Simulation summary

DD-PBE0 run on rhombohedral LAO (space group R-3c, No. 167) finished: calculated E_g = 5.71 eV [measured: band gap = 5.6 eV (single crystal, optical measurement)]